GGA-PBEsol gives I incorporated on the Br sublattice (IBr) in tetragonal Cs2TlTiBr6 [I4/mmm] (site fraction 1/18) an energy of substitution of 0.51 eV.
DFT-LDA predicts that a (101)-oriented slab of tantalum diarsenide (roughly 10 Å in thickness, outermost As sites occupied by Si) has a density of states within about 0.2 eV of the Fermi energy of 0.419 states/eV per atom.
vdW-DF-C09 predicts that Sb substituting for S (site 1 of 2) in a sheet of TiS2I2 (1 in 12) (remark: doubtful) has an E_vac − E_CBM of 4.93 eV.
HSE12s+SOC gives the (110) surface of TiTaW2 [F-43m] (4.5 Å film) a density of states within about 0.2 eV of the Fermi energy of 1.135 states/eV per atom.
DFT-LDA gives the (0001) surface of RuRh3 [P63/mmc] (8.6 Å film) a calculated band gap of 0.00 eV.
PET-OMat-S (machine-learned potential) predicts that tetragonal LuB2C2 [P4/mbm] has a volume of 9.7 Å³ per atom. Experimentally, it has a volume of 9.76 Å³/atom (diffraction).
HSE gives Hf incorporated on the Ti sublattice (HfTi) (site 1 of 2) in hexagonal barium titanate (site fraction 1/6) a calculated largest eigenvalue gap in the neighborhood of the Fermi level of 3.456 eV and a calculated gap between the highest occupied and lowest unoccupied levels of 3.456 eV. As measured, undoped BaTiO3 (perovskite, P4mm) has a band gap of 3.3 eV (approximate).
mBEEF predicts that an isolated sheet of orthorhombic CdSn2S3 [Imm2] (2-layer) has an E_vac − E_CBM of 3.84 eV.
r²SCAN gives tetragonal VNi (001) [P4/nmm] (10.8 Å thick layer) a density of states within about 0.2 eV of the Fermi energy of 0.914 states/eV per atom, a spin polarization near the Fermi level of 30.36 % and a maximum local spin moment of 1.701 Bohr magnetons.
r²SCAN gives Ca incorporated on the Sr sublattice (CaSr) (4-fold site) in tetragonal Sr3Mg2 [P4/mbm] (site fraction 1/18) a density of states within about 0.4 eV of the Fermi energy of 0.966 states/eV per atom.
GGA-PBEsol gives Os incorporated on the Fe sublattice (OsFe) in tetragonal Mn3FeAl4 [P4/mmm] (site fraction 1/4) a density of states within about 0.4 eV of the Fermi energy of 0.870 states/eV per atom, a spin polarization near the Fermi level of -45.20 %, a total magnetic moment per cell of 23.86 Bohr magnetons and a maximum local spin moment of 2.134 Bohr magnetons.
HSE06+D3(BJ) predicts that S substituting for Te (next to 3 Hf) in Hf2TaSe4Te2 [P3m1] (1 in 8) has a density of states within about 0.4 eV of the Fermi energy of 0.249 states/eV per atom.